Computed values

Calculations on NaCl-type NaI with PBEsol yield a polycrystalline P-wave velocity of 2.792 km/s, a S-wave velocity of the polycrystalline material of 1.558 km/s and a Debye temperature from elastic constants of 161.4 K. Experiment gives it a longitudinal speed of sound of 2.72 km/s (298 K), a transverse speed of sound of 1.518 km/s (NaCl structure, polycrystal, derived from elastic constants and density, VRH average) and a Debye temperature of 164 K (cubic, single crystal).
With PET-OMat-S+D3(BJ) (machine-learned potential), we obtain for α-quartz SiO2 (-0.5% (0001) biaxial strain) a mean κ_lat (T = 300 K) of 8.548 W m-1 K-1, an in-plane (⊥ c) lattice thermal conductivity at 300 K of 6.245 W m-1 K-1, a κL along the c axis at 300 K of 13.15 W m-1 K-1 and an average lattice thermal conductivity of the isotopically pure crystal at 300 K of 8.571 W m-1 K-1. Measurements on unstrained SiO2 (P3221) find a thermal conductivity of 10.4 W/(m K) (along c, 300 K, TPRC recommended value from measurements). Measurements on unstrained SiO2 (quartz, P3121) find a thermal conductivity of 9 W/(m K) and a thermal conductivity of 6.2 W/(m K) (in the basal plane).
Calculations on B2 RuZr (space group Pm-3m, no. 221) (+3% (001) biaxial strain) with PET-MAD-S 1.6 (machine-learned potential) yield a lowest zone-center optical phonon frequency (negative if imaginary) of 149.6 1/cm.
Calculations on zinc-blende GaAs (space group F-43m) (+1.5% shear strain between [110] and [001]) with PBE yield a strain-induced change in total energy of 0.854 meV per atom and a shear stress τ of 0.778 GPa.
Calculations on C (space group Fd-3m, no. 227) (+2% (001) biaxial strain) with PBEsol yield a volume of 6 Å³ per atom. Experimentally, unstrained C (Fd-3m) has a volume of 5.67 Å³/atom (303 K, diffraction).
Calculations on fluorite-type CoSi2 (uniaxially strained by +2% along [110], zero transverse strain) with PBEsol yield an average DOS within approximately ±0.2 eV of the Fermi level of 0.350 states/eV per atom, a mean magnitude of the group velocity on the Fermi surface of 7.317 10⁵ m/s, a Drude plasma energy ħω_p averaged over directions of 6.355 eV, a directionally averaged resistivity–mean free path product of 9.363 10⁻¹⁶ Ω m², a strain-induced change in total energy of 4.884 meV per atom and a longitudinal stress in uniaxial tension (+) or compression (−) of 6.111 GPa. In the lab, unstrained CoSi2 (Fm-3m) shows a plasma energy of 5.8 eV (optical).
Calculations on PbS (space group P63/mmc, no. 194) with PBEsol yield a volume of 26 Å³ per atom. Experiment gives PbS (Fm-3m) a volume of 25.98 Å³/atom (200 K, diffraction).
Calculations on Al2GaP3 (space group I-4m2, no. 119) with WC (remark: doubtful) yield an electron effective mass m* of 0.33 mₑ.
With PBEsol, we obtain for AlB2-type ScB2 (shear strain of +1.5% between the [11-20] and [0001] directions) an electron-phonon mass enhancement parameter λ of 0.304 and an electron MFP at 300 K of 13.78 nm.
With r2SCAN, we obtain for B2AsSb (space group P-4m2) (-1.5% biaxial strain in the (001) plane) a computed electronic band gap of 0.8 eV.
With PBEsol, we obtain for Ag2CuRh (space group P4/mmm, no. 123) a volume of 15 Å³ per atom.
With PBEsol, we obtain for GeC (space group R-3m, no. 166) (+2.4% (0001) biaxial strain) a shear modulus (VRH average) of 124.8 GPa, a Hill-averaged Young's modulus of 285.3 GPa, an elastic stiffness coefficient c11 of 320.1 GPa, an elastic stiffness coefficient c12 of 38.55 GPa and an elastic stiffness coefficient c13 of 24.91 GPa.
With LDA, we obtain for rocksalt CaS (space group Fm-3m, no. 225) (+2.4% (001) biaxial strain) a strain-induced change in total energy of 12.38 meV per atom and a mean in-plane stress (negative in compression) of 3.569 GPa.
Calculations on LiGa (space group Fd-3m) with PBEsol yield a shear modulus (VRH average) of 32.08 GPa, a Hill-averaged Young's modulus of 78.71 GPa, an elastic stiffness coefficient c11 of 69.49 GPa, an elastic stiffness coefficient c12 of 37.27 GPa, an elastic stiffness coefficient c44 of 50.73 GPa and a νH of 0.227.
With PET-OMAD-S (machine-learned potential), we obtain for AlB2P2As (space group I-4m2, no. 119) a lowest zone-center optical phonon frequency (negative if imaginary) of 142.6 1/cm, a mean κ_lat (T = 300 K) of 108.2 W m-1 K-1, an in-plane (⊥ c) lattice thermal conductivity at 300 K of 129.4 W m-1 K-1 and an average lattice thermal conductivity of the isotopically pure crystal at 300 K of 110.3 W m-1 K-1.
With revTPSS, we obtain for 2H-Si a computed Eg (direct) of 1.124 eV. Experimentally, Si (Fd-3m) has a smallest direct gap of 3.48 eV.